Simulation summary

PET-OMAD-S (machine-learned potential) predicts that Al₅NP₄ (space group Imm2, no. 44) has an energy of formation of -0.63 eV/atom.
GFN1-xTB (tight binding) gives Ga₃P₂As (space group Imm2, no. 44) a volume of 22.9 Å³/atom.
GGA-PBEsol gives SbNbO₄ (space group Cmmm, no. 65) (at 12 gigapascals) (remark: doubtful; without LO-TO splitting) a top optical phonon of 681 cm-1.
WC predicts that Sn₂GePb (space group Pm, no. 6) has a volume of 33.8 Å³/atom.
GGA-PBEsol predicts that Cd₄ZnO₅ (space group R3̄m, no. 166) has a lattice constant a of 3.259 Å, a lattice constant c of 40.27 Å, a density of 8.000 g/cm³, a mean distance to the nearest neighbour of 2.295 Å, a shortest distance from Zn to its first shell of neighbours of 2.194 Å and a longest distance from Zn to its first shell of neighbours of 2.194 Å.
r2SCAN+rVV10 predicts that GaAlPSb (space group Pmm2, no. 25) (remark: without LO-TO splitting) has a top optical phonon of 403 cm-1.
GGA-PBEsol gives Si₄CGe₃ (space group Amm2, no. 38) (uniaxial [010] strain of -1%) a density of states within about 0.2 eV of the Fermi level of 0.122 states/eV per atom, an energy relative to the unstrained cell of 0.865 meV/atom and a uniaxial stress, positive in tension of -1.573 GPa.
PET-OMat-S (machine-learned potential) predicts that Ga₂PAs (space group P3m1, no. 156) has a volume of 22.3 Å³/atom.
CHGNet 0.3.0 (machine-learned potential) predicts that beta-NaS (space group P63/mmc) (+1% biaxial strain in the (0001) plane) has a volume of 23.3 Å³/atom. In experiments on unstrained NaS (R-3m), the volume is 26.23 Å³/atom (diffraction).
GGA-PBEsol gives MgNiH₂ (space group P4/mmm, no. 123) (+3% (001) biaxial strain, out-of-plane dimension fixed) a density of states within about 0.2 eV of the Fermi level of 0.181 states/eV per atom and a mean Fermi velocity of 7.722 10⁵ m/s.
GGA-PBEsol gives ilmenite-type MnGeO3 (space group R-3) (at 10 GPa) a net moment of 0.00 μB/atom.
GGA-PBE gives ErNi₂Ge (space group Pnma, no. 62) a volume of 15.7 Å³/atom.
WC predicts that ScAl₃O₆ (space group Cm, no. 8) (biaxially strained by +1.2% in the (100) plane) has a volume of 10.4 Å³/atom.
r²SCAN predicts that In₂AlAsSb₂ (space group Pm, no. 6) has a theoretical smallest direct gap of 0.302 eV.
PET-MAD-S 1.6 (machine-learned potential) gives Mg₂Pb₂As₃P (space group R3m, no. 160) (remark: without LO-TO splitting) a top optical phonon of 342 cm-1.
GW (G0W0@PBE) gives InAlN₂ (space group P3m1, no. 156) a theoretical smallest direct gap of 1.676 eV. In the lab, Al0.5In0.5N (alloy, wurtzite, P63mc) shows an optical gap of 2.56 eV (film, sputtered on sapphire, degenerate n-type 10^20-10^21 cm-3, Burstein-Moss shifted).
HSE predicts that Ti₂CO₂ (space group I4̄m2, no. 119) (at 9 gigapascals) has a theoretical smallest direct gap of 1.567 eV.
GGA-PBE predicts that InGaS3 (space group R3c) has a lattice constant a of 6.445 Å, a lattice constant c of 17.33 Å, a density of 4.487 g/cm³, a mean distance to the nearest neighbour of 2.436 Å, a shortest distance from Ga to its first shell of neighbours of 2.399 Å and a longest distance from Ga to its first shell of neighbours of 2.669 Å.
PET-OMat-S (machine-learned potential) predicts that L21 MnFe₂Si (remark: not the ground state) has a shear modulus (Hill average) of 127.2 GPa, a Young's modulus (Hill average) of 330.0 GPa, an elastic constant C11 of 384.3 GPa, an elastic constant C12 of 215.3 GPa, an elastic constant C44 of 167.3 GPa and a Poisson's ratio (Hill average) of 0.298.
GGA-PBE predicts that HfMo2IrO8 (space group C2/m) has a volume of 11.7 Å³/atom.
GGA-PBE gives Ga₂InN₃ (space group P3̄m1, no. 164) a lattice constant a of 3.125 Å, a lattice constant c of 7.692 Å, a density of 7.561 g/cm³, a mean distance to the nearest neighbour of 2.187 Å, a shortest distance from In to its first shell of neighbours of 2.308 Å and a longest distance from In to its first shell of neighbours of 2.308 Å.
WC gives Zn₂SeTe (space group P3m1, no. 156) a theoretical smallest direct gap of 0.321 eV. Experimentally, ZnSe0.5Te0.5 (alloy, F-43m) has a band gap of 2.12 eV.
r2SCAN+rVV10 predicts that TiNi5 (space group F-43m) has a volume of 11.3 Å³/atom.
GGA-PBEsol gives KLaCo₂O₆ (space group P4/mmm, no. 123) a net moment of 0.48 μB/atom.
GGA-PBEsol gives Ta₄Ru₂C₃N₃ (space group P6̄2m, no. 189) (biaxially strained by -1.5% in the (101̄0) plane) a theoretical band gap of 0.00 eV.
GGA-PBEsol gives Cd4SeTe3 (space group Pm) an energy relative to the Cm order with 42% unlike pairs of -1.856 meV/atom.
MACE-MPA-0 (machine-learned potential) predicts that Al₄NP₂As (space group R3m, no. 160) has a lowest optical phonon at the zone centre (negative if imaginary) of 64.27 cm⁻¹.
GGA-PBEsol gives Sc3In2N5 (space group R-3m) a volume of 11.7 Å³/atom.
PBE+D3 predicts that Al₃As₂P (space group P3m1, no. 156) has a lowest optical phonon at the zone centre (negative if imaginary) of 68.11 cm⁻¹.
GGA-PBE gives an ultrathin sheet of lutetium tritelluride (LuTe₃) (with the lattice vectors of YTe₃) a work function of 4.83 eV.
PET-MAD-S 1.6 (machine-learned potential) predicts that InAl₃B₂N₆ (space group Cm, no. 8) has an energy of formation of -0.84 eV/atom.
PET-OMat-S (machine-learned potential) predicts that Co4NiSi10 (space group R-3m) has a volume of 12.9 Å³/atom.